First-principles data

| formula | space group | case | method | remark | result | experiment |
|---|---|---|---|---|---|---|
| Cd2SeS | Pmn2_1 | - | DFT-PBE | - | ΔHf -0.6 eV/atom | - |
| GaP | - | (0001) film, about 13 Å thick, with Al for the outermost Ga | DFT-PBE | - | E_vac − EF 4.4 eV | - |
| fluorite-type CuAl2(111) | - | film 16.5 angstroms in thickness | DFT (r2SCAN) | - | specific surface energy 1.4 J/m^2 | - |
| CrPtTe2 | P-3m1 | (11-20) surface, 4.2 Å film | WC | doubtful | spin polarisation near the Fermi level 14.24 % | - |
| Al3PAs2 | Cm | - | DFT (r2SCAN) | - | hole effective mass (harmonic mean over directions) 0.344 m_0 | - |
| Zr3SrBa2O9 | P4/mmm | La(Ba) defect, site fraction 1/4 | DFT-PBE | doubtful | substitutional energy 0.9 eV | - |
| α-MoSi2 | I4/mmm | (001) surface, 3.9 Å film | DFT (LDA) | - | average DOS within approximately ±0.2 eV of the Fermi level 1.203 states/eV per atom | - |
| YScTa2O8 | P2 | - | DFT-PBEsol | doubtful | hole effective mass (harmonic mean over directions) 2.540 m_0 | - |
| α-GeSe | Pnma | two-dimensional (2D) nanosheet, layer count 3 | rev-vdW-DF2 | - | electron affinity 3.8 eV | GeSe (Pnma): electron affinity 4.27 eV (ionisation energy less the band gap) |
| B33 NiZr(010) | Cmcm | film 5.0 angstroms in thickness | DFT (LDA) | - | average DOS within approximately ±0.2 eV of the Fermi level 1.012 states/eV per atom | - |
| Heusler GaMnCo2(110) | - | film 4.0 angstroms in thickness | DFT-PBEsol | - | average DOS within approximately ±0.2 eV of the Fermi level 1.228 states/eV per atom; spin polarisation near the Fermi level -25.42 %; largest local magnetic moment (spin contribution) 2.996 μB | - |
| AlYGe(010) | Cmcm | film 5.2 angstroms in thickness | DFT-PBEsol | doubtful | average DOS within approximately ±0.2 eV of the Fermi level 0.397 states/eV per atom | - |
| Ge-I(001) | - | H-capped slab of thickness 5.8 Å | DFT-PBE | - | γ (relative to bulk and molecular H2) 0.555 J/m^2 | - |
| CaSi | - | thin (001)-oriented layer, ca. 8 Å thick, outermost calcium exchanged for strontium | DFT-PBE | - | E_vac − EF 2.8 eV | - |
| Cr2Ti3N5(100) | C2/m | film 12.8 angstroms in thickness | PET-OMat-S (machine-learned potential) | - | specific surface energy 2.2 J/m^2 | - |
| rutile-type WO2 | - | N(O) defect, doped with 12.5% nitrogen | DFT (r2SCAN) | - | lattice constant a 4.931 Å; length of lattice vector c 2.772 Å; average distance from the impurity site to the 3 nearest atoms 1.937 Å; lattice volume change on a per-atom basis 1.218 % | - |